DFT results

crystal; space group; case; method; remark; result; lab value
tetragonal C1 Te2; P42/mnm; at a pressure of 0.5 GPa; HSE06+D3; -; calculated band-gap energy 1.63 eV; -
rhombohedral Bi3 In1 S6; R-3m; R-3m site ordering, fraction of unlike pairs = 17%; PET-OMat-S+D3(BJ) (machine-learned potential); -; E_f -0.51 eV per atom; -
cubic As1 Cu3 S4; P-43m; -0.8% biaxial strain parallel to (001); r2SCAN; -; atomic volume 18.1 Å3/atom; unstrained As1 Cu3 S4 (Pmn21): volume 18.46 Å³/atom (diffraction)
tetragonal Fe1 Hf2 In1; P4/mmm; -; PBEsol; -; "spectral reflectance at 589 nm 56.18 %; n(589 nm) 3.949; extinction coefficient k at 589 nm 3.400; n(193 nm) 1.145"; -
monoclinic ordered Si0.5Ge0.3Sn0.2; Cm; -; SevenNet-0 (machine-learned potential); without LO-TO splitting; highest optical phonon frequency at Γ 410 1/cm; -
rhombohedral N5 Si1 Zr4; R-3m; -; PET-OMAD-S (machine-learned potential); -; frequency of the lowest Γ-point optical mode (negative values denote imaginary frequencies) 103.2 1/cm; -
TlLi2BiCl6; R-3; -; SevenNet-0 (machine-learned potential); -; E_f -1.42 eV per atom; -
monoclinic C8H18N2Se4; C2/m; -; HSE06+D3(BJ); -; calculated band-gap energy 2.24 eV; -
Cu3LaAs2; P-3m1; -; r2SCAN+D3(BJ); -; atomic volume 17.1 Å3/atom; -
monoclinic Mg1 Pb2 S4 Sn1; C2/m; -; LDA; doubtful: the gap is so narrow that the bands may be inverted; mh* (harmonic average over directions) 0.220 m0; -
monoclinic Ag1 O3 Ta1; C2/m; at a pressure of 3 GPa; M08-SO; -; calculated band-gap energy 6.21 eV; -
AgCuInGaSe4; I-4; +1% biaxial strain in the (100) plane; r2SCAN0; -; calculated band-gap energy 1.91 eV; -
orthorhombic Ge1 Ru5; Cmmm; -; PBEsol; -; "theoretical density 11.79 g/cm³; mean nearest-neighbour distance 2.595 angstrom; lattice constant a 3.755 angstrom; b lattice parameter 11.52 angstrom; lattice parameter c 3.767 angstrom; mean bond length between the Ru site and its 12 nearest neighbours 2.672 angstrom"; -
1T-TaS2; -; +2% strain applied along the [11-20] axis; OFR2; -; calculated band-gap energy 0.00 eV; -
hexagonal Bi1 Pd2 Te1; P-6m2; -; HISS; -; "DOS near EF (about ±0.2 eV) 0.364 states/eV per atom; ⟨vF⟩ 6.976 10⁵ m/s"; -
trigonal Cu2 La1 Li1 Ni2; P-3m1; +1% biaxial strain parallel to (10-10); r2SCAN; -; atomic volume 15.8 Å3/atom; -